Calculated properties

With RS-DDH, we obtain for monoclinic K₂HTiF₇ [P2₁/m, No. 11] a calculated largest gap near EF of 10.55 eV and a calculated highest occupied to lowest unoccupied eigenvalue gap of 10.55 eV.
With PBEsol0, we obtain for ferroelectric lithium tantalate a calculated largest gap near EF of 6.097 eV and a calculated highest occupied to lowest unoccupied eigenvalue gap of 6.097 eV. When it is measured, the band gap is 4.53 eV (powder, diffuse reflectance).
Calculations on Al substituting for Ni in NiTa2O6 [P42/mnm] (1 in 4) with hybrid DFT (HSE06) yield a calculated largest gap near EF of 3.438 eV, a calculated highest occupied to lowest unoccupied eigenvalue gap of 0.000 eV, a total spin magnetic moment of the cell of 5 μB and a highest spin magnetic moment among all atomic sites of 1.742 μB.
With hybrid DFT (HSE06), we obtain for the neutral point defect P(Sb) (next to 1 Al and 3 In) in monoclinic Al₄In₄P₅Sb₃ [Pm, No. 6] (64-atom supercell) a calculated largest gap near EF of 0.968 eV and a calculated highest occupied to lowest unoccupied eigenvalue gap of 0.968 eV.
With evGW0@r2SCAN, we obtain for the point defect Cd(Hg) (site 1 of 2) in rhombohedral Hg₆BeTe₇ [R3, No. 146] (1 of 12 replaced) a calculated largest gap near EF of 0.359 eV and a calculated highest occupied to lowest unoccupied eigenvalue gap of 0.359 eV.
Calculations on the point defect Cd(Fe) in monoclinic Sn₂FeLiO₆ [C2/c, No. 15] (1 of 4 replaced) with vdW-DF-cx (remark: not the ground state) yield a calculated largest gap near EF of 0.325 eV and a calculated highest occupied to lowest unoccupied eigenvalue gap of 0.020 eV.
Calculations on the point defect C(N) in trigonal PNO [P3₂, No. 145] (C doping level: 16.7%) with evGW0@r2SCAN yield a calculated largest gap near EF of 3.431 eV and a calculated highest occupied to lowest unoccupied eigenvalue gap of 2.835 eV.
Calculations on I substituting for Te (site 1 of 2) in Cu2Al2SeTe3 [C2] (16.7% I) with PBEsol+D3(BJ) yield a calculated largest gap near EF of 0.565 eV and a calculated highest occupied to lowest unoccupied eigenvalue gap of 0.000 eV.
Calculations on O substituting for N (site 2 of 3) in Mg3CrN4 [Pmn21] (1 in 16) with GW (G0W0 from r2SCAN) (remark: doubtful) yield a calculated largest gap near EF of 1.606 eV.
Calculations on the point defect Re(Si) in 3C-silicon carbide (1 of 27 replaced) with BLYP (remark: doubtful: the moment doesn't fit the electron count, so bands are partly filled on this k-mesh) yield a calculated largest gap near EF of 1.118 eV and a calculated highest occupied to lowest unoccupied eigenvalue gap of 0.000 eV. In experiments on undoped SiC (β, sphalerite, F-43m), the band gap is 2.3 eV (298 K).
Calculations on the point defect Si(P) (next to 4 Al) in orthorhombic Al₂GaInP₄ [P222₁, No. 17] (1 of 16 replaced) with DFT (r2SCAN) yield a calculated largest gap near EF of 1.508 eV and a calculated highest occupied to lowest unoccupied eigenvalue gap of 0.000 eV.
With DD-r2SCANH, we obtain for monoclinic GaCsSe₂ [C2, No. 5] a calculated largest gap near EF of 4.503 eV and a calculated highest occupied to lowest unoccupied eigenvalue gap of 4.503 eV.